Simulation summary

| Formula | Symmetry | Case | Theory | Remark | Result | expt. |
|---|---|---|---|---|---|---|
| Eu2H3Br | P-3m1 | (11-20) surface, 7.9 Å film | r²SCAN | - | calculated energy gap 0.39 eV | - |
| Ti2FeIr | Fm-3m | neutral point defect Ti_Fe, 32-atom supercell, referenced to the pure elements | BEEF-vdW | doubtful: it includes the strain energy of another functional's geometry | formation energy 0.59 eV | - |
| CaCuO2 | Cmcm | (001) slab, 7.7-Å-thick slab | PBEsol | - | calculated energy gap 0.60 eV | bulk CaCuO2 (P4/mmm): band gap = 1.5 eV |
| Ga4Al2In2TeSe3S4 | Cm | - | r2SCAN+D3(BJ) | - | hole effective mass mh* harmonically averaged over directions 0.328 m_e | - |
| CaMgF4 | C2/c | - | r²SCAN | - | average volume per atom 12.2 Å^3/atom | - |
| Ca3YAl8 | P3m1 | neutral B interstitial, 36-atom cell, from the pure elements | r²SCAN | - | formation energy 1.37 eV | - |
| LuNi4Cd | F-43m | - | PBEsol | - | average volume per atom 13.5 Å^3/atom | - |
| B8 aluminum phosphide | - | (11-20) slab, 10.7-Å-thick slab | PBEsol | - | specific surface energy 1.01 J/m^2 | - |
| BaLa2MnS5 | I4/mcm | - | HSE06 | not the ground state | calculated widest DOS gap near the Fermi level EF 1.711 eV; calculated energy gap between occupied and unoccupied states 1.711 eV; largest single-site spin moment (m_max) 4.182 μB | ordered moment = 4.21 μB (for Mn, 7 K, powder neutron diffraction) |
| CsRbAuP | P21/m | neutral Rb vacancy, 32-atom cell | PBEsol | doubtful: the moment doesn't fit the electron count, so bands are partly filled on this k-mesh | total magnetic moment per cell 0.750 μB; largest single-site spin moment (m_max) 0.061 μB | - |
| Ba3SiO | Pnma | - | r2SCANh | - | calculated widest DOS gap near the Fermi level EF 0.893 eV; calculated energy gap between occupied and unoccupied states 0.893 eV | band gap = 0.62 eV (orthorhombic inverse perovskite, ceramic, 300 K, diffuse reflectance) |
| HgSnBi2 | Fm-3m | point defect Al_Sn, substituted fraction x = 1/8 | optPBE-vdW | doubtful: it includes the strain energy of another functional's geometry | energy of substitution 0.09 eV | - |